DFT results

Compound & Space group & Case & Method & Remark & Phonon-limited resistivity at 300 K [μΩ cm] & lab value \\
\hline
ScAgAl & P-6m2, hexagonal & - & PBEsol & doubtful & 32.0 & - \\
SrLaCu2Sb2 & P-3m1 & - & r2SCAN & - & 89.4 & - \\
Mo2BP & P63/mmc, hexagonal & - & r2SCAN & - & 38.1 & - \\
MgPtPd2 & P4/mmm, tetragonal & - & PBEsol & - & 11.8 & - \\
HfPd2Zn & P63/mmc, hexagonal & - & r2SCAN & - & 17.9 & - \\
SrAuCuSi2 & I-4m2, tetragonal & - & PBEsol & - & 12.7 & - \\
BaAuIn5 & P4/mmm & - & PBEsol & - & 30.5 & - \\
Pd2CuIn & P4/mmm, tetragonal & - & r2SCAN & - & 7.8 & - \\
In2GaTe3 & P-3m1, trigonal & +2% biaxial strain in the (0001) plane, other dimensions held & r2SCAN & - & 55.0 & - \\
Zr4GaC2S & P-6m2 & - & r2SCAN & - & 26.2 & - \\
SrIn2 & Imma, orthorhombic & - & PBEsol & - & 38.1 & - \\
MnP-type NiSi & Pnma & +2.25% uniaxial strain along [010] & PBEsol & - & 8.2 & NiSi (Pnma): resistivity = 20.3 μΩ cm (bulk material, depends strongly on preparation) \\
Pt2CuIn & I4/mmm, tetragonal & - & r2SCAN & - & 3.6 & - \\
B2 PdCu & Pm-3m & - & r2SCAN & - & 3.7 & resistivity = 5.48 μΩ cm (polycrystal, 295 K, resistometry) \\
Rh & P63/mmc, hexagonal & +2% biaxial strain in the (0001) plane & PBEsol & - & 9.0 & unstrained Rh (Fm-3m): resistivity = 4.51 μΩ cm (annealed) \\
Ti3ZnAl2 & Cmmm, orthorhombic & - & r2SCAN & - & 25.6 & - \\
HfNbN2 & P-3m1, trigonal & - & PBEsol & - & 52.0 & - \\
CaIrAg & Imma & - & PBEsol & - & 61.7 & - \\
MgRh5 & P-62m, hexagonal & on the lattice of MgCu5 & PBEsol & - & 17.9 & - \\
MgScCuSn & F-43m & - & PBEsol & - & 30.0 & - \\
Y3Ir2Cu & P4/mmm, tetragonal & - & PBEsol & - & 15.5 & - \\
TaHfWMo & F-43m, cubic & on the lattice of TaNbWMo & r2SCAN & - & 10.6 & - \\
W2VC2Si & Cm, monoclinic & - & PBEsol & - & 83.0 & - \\
SrAuCuGe2 & I-4m2 & - & PBEsol & - & 17.2 & - \\